Calculated properties

At the r²SCAN level, PdCa2SrO5 (space group Immm) shows a modulus of rigidity of 64.8 GPa, a Young modulus of 166 GPa, a Poisson coefficient of 0.28, a mass per unit volume of 4.87 g/cm3, a bulk modulus of 128 GPa and a universal elastic anisotropy index of 2.3.
At the r²SCAN level, ZrRb2F6 (space group P-3m1) shows a modulus of rigidity of 14.9 GPa, a Young modulus of 38.0 GPa, a Poisson coefficient of 0.27, a mass per unit volume of 4.04 g/cm3, a bulk modulus of 27.9 GPa and a universal elastic anisotropy index of 0.13.
At the r²SCAN level, Ni4PrB (space group P6/mmm) shows a modulus of rigidity of 75.8 GPa, a Young modulus of 196 GPa, a Poisson coefficient of 0.30, a mass per unit volume of 8.38 g/cm3, a bulk modulus of 161 GPa and a universal elastic anisotropy index of 0.06.
At the r²SCAN level, CaPtSn3 (space group I4mm) shows a modulus of rigidity of 10.8 GPa, a Young modulus of 30.7 GPa, a Poisson coefficient of 0.43, a mass per unit volume of 7.68 g/cm3, a bulk modulus of 70.5 GPa and a universal elastic anisotropy index of 0.79.
At the r²SCAN level, Mg8Cu2Au (space group C2/m) shows a modulus of rigidity of 26.5 GPa, a Young modulus of 68.5 GPa, a Poisson coefficient of 0.29, a mass per unit volume of 4.15 g/cm3, a bulk modulus of 53.1 GPa and a universal elastic anisotropy index of 0.91.
According to r²SCAN, CuPdNi2 (space group P4/mmm) has a modulus of rigidity of 74.8 GPa, a Young modulus of 198 GPa, a Poisson coefficient of 0.32, a mass per unit volume of 9.99 g/cm3, a bulk modulus of 188 GPa and a universal elastic anisotropy index of 1.1.
In experiments on La2Si2O7 (monoclinic, P21/c), the density is 4.85 g/cm³. According to r²SCAN, H-type La2Si2O7 has a modulus of rigidity of 45.4 GPa, a Young modulus of 121 GPa, a Poisson coefficient of 0.34, a mass per unit volume of 4.97 g/cm3, a bulk modulus of 123 GPa and a universal elastic anisotropy index of 0.69.
At the r²SCAN level, AgPd2Mg6 (space group P-3m1) shows a modulus of rigidity of 25.0 GPa, a Young modulus of 66.7 GPa, a Poisson coefficient of 0.34, a mass per unit volume of 4.79 g/cm3, a bulk modulus of 67.9 GPa and a universal elastic anisotropy index of 3.7.
According to r²SCAN, MnNdGe (space group P4/nmm) has a modulus of rigidity of 54.2 GPa, a Young modulus of 131 GPa, a Poisson coefficient of 0.21, a mass per unit volume of 6.94 g/cm3, a bulk modulus of 76.1 GPa and a universal elastic anisotropy index of 0.10.
At the r2SCAN+U level, TiNaP2O7 (space group P21/c) shows a modulus of rigidity of 36.0 GPa, a Young modulus of 91.6 GPa, a Poisson coefficient of 0.27, a mass per unit volume of 2.98 g/cm3, a bulk modulus of 65.1 GPa and a universal elastic anisotropy index of 0.66.
At the r2SCAN+rVV10 level, ZnIrSr6 (space group C2/m) shows a modulus of rigidity of 8.7 GPa, a Young modulus of 22.1 GPa, a Poisson coefficient of 0.26, a mass per unit volume of 3.69 g/cm3, a bulk modulus of 15.2 GPa and a universal elastic anisotropy index of 0.51.
When CaCu (P21/m) is measured, the density is 3.53 g/cm³ (β, X-ray diffraction). According to r²SCAN, CaCu (space group P21/m) has a modulus of rigidity of 20.6 GPa, a Young modulus of 52.8 GPa, a Poisson coefficient of 0.28, a mass per unit volume of 3.65 g/cm3, a bulk modulus of 39.8 GPa and a universal elastic anisotropy index of 0.14.
In experiments on AlCsSiO4 (Pna21), the bulk modulus is 42 GPa (293 K, synchrotron powder diffraction to 10 GPa). At the r²SCAN level, AlCsSiO4 (space group Pna21) shows a modulus of rigidity of 29.1 GPa, a Young modulus of 73.6 GPa, a Poisson coefficient of 0.26, a mass per unit volume of 3.65 g/cm3, a bulk modulus of 48.8 GPa and a universal elastic anisotropy index of 2.5.
At the r²SCAN level, ScCoRu2C (space group P4/mmm) shows a modulus of rigidity of 126 GPa, a Young modulus of 318 GPa, a Poisson coefficient of 0.26, a mass per unit volume of 8.36 g/cm3, a bulk modulus of 222 GPa and a universal elastic anisotropy index of 0.27.
At the r²SCAN level, Sr5MgZn4 (space group P4/mmm) shows a modulus of rigidity of 17.3 GPa, a Young modulus of 42.4 GPa, a Poisson coefficient of 0.23, a mass per unit volume of 3.92 g/cm3, a bulk modulus of 26.1 GPa and a universal elastic anisotropy index of 0.35.
Experiment gives LiGeTe2 (triclinic) a density of 4.9 g/cm³ (X-ray density). At the r2SCAN+rVV10 level, LiGeTe2 (space group P-1) shows a modulus of rigidity of 13.9 GPa, a Young modulus of 34.4 GPa, a Poisson coefficient of 0.24, a mass per unit volume of 4.91 g/cm3, a bulk modulus of 21.5 GPa and a universal elastic anisotropy index of 0.78.
At the r²SCAN level, MoB3 (space group R-3m) shows a modulus of rigidity of 234 GPa, a Young modulus of 548 GPa, a Poisson coefficient of 0.17, a mass per unit volume of 5.83 g/cm3, a bulk modulus of 277 GPa and a universal elastic anisotropy index of 0.25.
At the r2SCAN+U+rVV10 level, VCsCl3 (space group P63/mmc) shows a modulus of rigidity of 11.3 GPa, a Young modulus of 28.8 GPa, a Poisson coefficient of 0.28, a mass per unit volume of 3.59 g/cm3, a bulk modulus of 21.4 GPa and a universal elastic anisotropy index of 0.88.
At the r2SCAN+U level, CrAg2CaF8 (space group P2/m) shows a modulus of rigidity of 14.5 GPa, a Young modulus of 37.6 GPa, a Poisson coefficient of 0.30, a mass per unit volume of 4.48 g/cm3, a bulk modulus of 18.5 GPa and a universal elastic anisotropy index of 7.4.
At the r²SCAN level, ScCuAs2O7 (space group C2) shows a modulus of rigidity of 38.0 GPa, a Young modulus of 103 GPa, a Poisson coefficient of 0.35, a mass per unit volume of 4.43 g/cm3, a bulk modulus of 112 GPa and a universal elastic anisotropy index of 0.95.
At the r2SCAN+rVV10 level, CuGaCOCl4 (space group P-1) shows a modulus of rigidity of 4.6 GPa, a Young modulus of 12.3 GPa, a Poisson coefficient of 0.34, a mass per unit volume of 2.77 g/cm3, a bulk modulus of 11.7 GPa and a universal elastic anisotropy index of 12.
According to r²SCAN, Cu3Zn2 (space group C2/m) has a modulus of rigidity of 43.1 GPa, a Young modulus of 117 GPa, a Poisson coefficient of 0.36, a mass per unit volume of 8.72 g/cm3, a bulk modulus of 139 GPa and a universal elastic anisotropy index of 5.1.
At the r²SCAN level, Cu2Ag5 (space group I4/mmm) shows a modulus of rigidity of 33.1 GPa, a Young modulus of 90.7 GPa, a Poisson coefficient of 0.37, a mass per unit volume of 10.1 g/cm3, a bulk modulus of 114 GPa and a universal elastic anisotropy index of 1.6.
According to r2SCAN+rVV10, FeMnNiS3 (space group P21/m) has a modulus of rigidity of 22.1 GPa, a Young modulus of 54.6 GPa, a Poisson coefficient of 0.23, a mass per unit volume of 4.24 g/cm3, a bulk modulus of 29.0 GPa and a universal elastic anisotropy index of 3.0.
According to r2SCAN+U, NiAlCrO4 (space group P4122) has a modulus of rigidity of 103 GPa, a Young modulus of 268 GPa, a Poisson coefficient of 0.30, a mass per unit volume of 4.92 g/cm3, a bulk modulus of 221 GPa and a universal elastic anisotropy index of 0.05.
According to r²SCAN, SrMgZn2In2 (space group P-3m1) has a modulus of rigidity of 15.3 GPa, a Young modulus of 41.5 GPa, a Poisson coefficient of 0.35, a mass per unit volume of 5.52 g/cm3, a bulk modulus of 45.5 GPa and a universal elastic anisotropy index of 4.6.
According to r²SCAN, GaCu2Ni9 (space group P4/mmm) has a modulus of rigidity of 83.8 GPa, a Young modulus of 221 GPa, a Poisson coefficient of 0.32, a mass per unit volume of 9.27 g/cm3, a bulk modulus of 204 GPa and a universal elastic anisotropy index of 1.4.
According to r2SCAN+U, Zn4MnO5 (space group P3m1) has a modulus of rigidity of 37.7 GPa, a Young modulus of 104 GPa, a Poisson coefficient of 0.38, a mass per unit volume of 5.44 g/cm3, a bulk modulus of 142 GPa and a universal elastic anisotropy index of 0.14.
At the r²SCAN level, Al5RuLa (space group P4/mmm) shows a modulus of rigidity of 66.2 GPa, a Young modulus of 159 GPa, a Poisson coefficient of 0.20, a mass per unit volume of 4.56 g/cm3, a bulk modulus of 89.9 GPa and a universal elastic anisotropy index of 0.05.
According to r²SCAN, Zn4TaTi (space group F-43m) has a modulus of rigidity of 80.5 GPa, a Young modulus of 203 GPa, a Poisson coefficient of 0.26, a mass per unit volume of 9.28 g/cm3, a bulk modulus of 142 GPa and a universal elastic anisotropy index of 0.04.
According to r²SCAN, Ga2Rh3Ni3 (space group Pmmm) has a modulus of rigidity of 72.0 GPa, a Young modulus of 194 GPa, a Poisson coefficient of 0.35, a mass per unit volume of 10.3 g/cm3, a bulk modulus of 208 GPa and a universal elastic anisotropy index of 3.4.
According to r²SCAN, PbCuTm (space group P63mc) has a modulus of rigidity of 52.6 GPa, a Young modulus of 129 GPa, a Poisson coefficient of 0.23, a mass per unit volume of 11.3 g/cm3, a bulk modulus of 79.3 GPa and a universal elastic anisotropy index of 0.15.